DFT results

rhombohedral SrTiO$_3$ (space group R3m) by PBEsol → relative energy vs. the P4mm polymorph 0.06 meV/atom
tetragonal NaCr$_2$O$_4$ (space group I4$_1$/amd), on the lattice of NaMo2O4 by PBEsol → mean nearest-neighbour distance 1.970 Å, avg. NN distance at the Cr site (6 neighbors) 2.016 Å
SiC (space group P3m1) by PBE → V/N 10 Å3/atom [lab value: SiC (R3m): volume = 10.33 Å³/atom (diffraction)]
tetragonal ordered Hf$_{0.75}$Zr$_{0.25}$C (space group P4/mmm), on the lattice of Hf3TiC4 by PBEsol → electronic density of states near the Fermi level (within about 0.2 eV) 0.140 states/eV per atom
tetragonal ZrO$_2$ (space group P4$_2$/nmc), +0.8% uniaxial strain along [100] by PBEsol (remark: without LO-TO splitting) → highest phonon wavenumber at q = 0 (without LO–TO splitting) 640 cm-1 [lab value: unstrained ZrO2 (tetragonal, P42/nmc): highest zone-centre phonon = 648 cm⁻¹ (powder, Raman spectroscopy)]
rock-salt CsCl (space group Fm$\bar{3}$m) by PBE → calculated smallest direct gap 4.854 eV [lab value: CsCl (CsCl type, Pm-3m): band gap = 8.3 eV (mostly low-temperature values)]
RbNaTa2O6 (space group P4/mmm) by LAK (remark: doubtful: it includes the strain energy of another functional's geometry) → formation energy from the elements -3.0 eV atom⁻¹
B2NSb (space group R3m) by MACE-MPA-0 (machine-learned potential) (remark: doubtful: it relaxed to a cell whose proportions differ from the given one's by over 8%) → V/N 11 Å3/atom
trigonal ordered Ge$_{0.625}$Si$_{0.375}$ (space group P3m1), +0.5% biaxial strain in the (0001) plane by GFN1-xTB (tight binding) → lowest ω$_{opt}$(Γ) (< 0 if imaginary) 47.74 cm-1
PtZnAl4 (space group I422) by LDA → formation energy from the elements -0.4 eV atom⁻¹
rhombohedral ordered Sn$_{0.3}$Si$_{0.7}$ (space group R3m), -2% biaxial strain in the (0001) plane by PBEsol → V/N 23 Å3/atom
monoclinic CuAlCl$_4$ (space group P2/m), +2.4% uniaxial strain along [100] by PBE+D4 → elastic strain energy 0.854 meV/atom, σ$_{uniaxial}$ (tensile > 0) 0.515 GPa